Simulation summary

- Ga1 N1, (10-10) slab: HSE06, as a correction to r²SCAN EA (HSE06) 3.18 eV, HSE06 E_vac − E_VBM at the most stable surface 6.39 eV [measured: electron affinity 4.06 eV ((10-10) face, scanning tunnelling spectroscopy in vacuum); Ga1 N1 (P63mc): ionisation energy 7.5 eV (p-type; sum of electron affinity and band gap)]
- ordered Sc0.125Al0.875N [No. 8], (001) slab: HSE06, as a correction to r²SCAN (remark: from the mean of two faces 1.8 eV apart; about 0.4 eV more on a face of like energy) EA (HSE06) 0.65 eV, HSE06 E_vac − E_VBM at the most stable surface 6.01 eV